Computed values

When Cd2I3Cl (space group R-3m) is calculated with PBE+D3(BJ) (remark: doubtful), the hole effective mass (harmonic mean over directions) is 0.745 m_0.
When Gd2MgGe2 (space group P4/mbm) is calculated with PBE+U, the magnetic moment is 0.00 μB per atom.
When PtHfSe2Te2 (space group P2/m) is calculated with r2SCAN+rVV10, the average DOS within approximately ±0.2 eV of the Fermi level is 0.151 states/eV per atom.
We ran DFT (PBE) on FeLaSi (space group P4/nmm) (pressure: 5 GPa) and found that its average DOS within approximately ±0.2 eV of the Fermi level is 0.850 states/eV per atom.
We ran PBE+D3(BJ) on Zr4S2Se3Te3 (space group P3m1) and found that its average DOS within approximately ±0.4 eV of the Fermi level is 0.449 states/eV per atom, its Hill shear modulus is 15.96 GPa, its E_VRH is 41.95 GPa, its stiffness matrix element C11 is 95.49 GPa, its stiffness matrix element C12 is 39.27 GPa and its stiffness matrix element C13 is 19.93 GPa.
We ran DFT (PBEsol) on Rb6AuCuO2 (space group P-6m2) (+1.2% biaxial strain in the (0001) plane) and found that its a-axis lattice constant is 7.577 Å, its lattice parameter c is 6.860 Å, its D_calc is 3.921 g/cm³, its mean distance to the closest neighbouring atom is 2.882 Å, its minimum first-shell distance around Cu is 3.792 Å and its distance from Cu to its farthest first-shell neighbor is 4.697 Å.
When PbSi3C2Ge2 (space group P3m1) is calculated with revPBE+D3(BJ) (remark: without LO-TO splitting), the highest phonon wavenumber at q = 0 (without LO–TO splitting) is 737 cm-1.
When MnAs (space group Pnma) is calculated with DFT-LDA, the theoretical band gap is 0.00 eV. When MnAs (P63/mmc) is measured, the band gap is 0 eV (a metal, no gap).
When GaInAl2Se6 (space group P-6m2) is calculated with DFT (PBEsol), the V/N is 24.1 Å³/atom.
We ran DFT (PBEsol) on NbAl2 (space group P6/mmm) and found that its D_calc is 5.080 g/cm³, its mean distance to the closest neighbouring atom is 2.646 Å, its a-axis lattice constant is 4.449 Å, its lattice parameter c is 2.801 Å and its average distance from the Nb site to its 14 nearest neighbors is 2.908 Å.
We ran PET-OMat-S+D3(BJ) (machine-learned potential) on AlGa4In2As7 (space group Imm2) and found that its V/N is 24.4 Å³/atom.
We ran DFT (PBEsol) on TiTaAl2 (space group Pmmm) and found that its average DOS within approximately ±0.2 eV of the Fermi level is 0.633 states/eV per atom, its Fermi velocity averaged over the Fermi surface is 4.117 10⁵ m/s, its Hill shear modulus is 72.12 GPa, its E_VRH is 185.2 GPa, its direction-averaged Drude plasma frequency is 5.116 eV and its (ρλ)_avg over directions is 9.961 10⁻¹⁶ Ω m².